First-principles data

ilmenite-type MgSnO3 by r²SCAN+rVV10 -> V/N 11 A^3/atom
NaNi2P2O8 (No. 14) by r²SCAN -> maximum atom-resolved spin moment 1.530 μ_B
wurtzite Si0.5Ge0.5 by PBE -> bulk modulus K 74 GPa
RuRh (No. 5), biaxially strained by -0.5% in the (010) plane by PBEsol -> computed bandgap 0.0 eV
MoPAs (No. 8), under uniaxial strain of +1.6% in the [100] direction by r²SCAN -> density of states within about 0.2 eV of the Fermi energy 0.274 states/eV per atom, strain-induced change in total energy 3.849 meV/atom, applied uniaxial stress (σ > 0 for tension) 4.860 GPa
2H-SiC (No. 186), biaxially strained by -1% in the (11-20) plane by GFN1-xTB (tight binding) -> V/N 11 A^3/atom; vs measured: unstrained SiC (P63mc): volume = 10.34 Å³/atom (diffraction)
La2MnAlO6 (No. 123), at 10 GPa by PBEsol -> relative volume change -4.513 %
ordered Ge0.5Sn0.5PbC (No. 156), fixed GeTa2C2Sn cell by PBE -> density of states within about 0.2 eV of the Fermi energy 0.418 states/eV per atom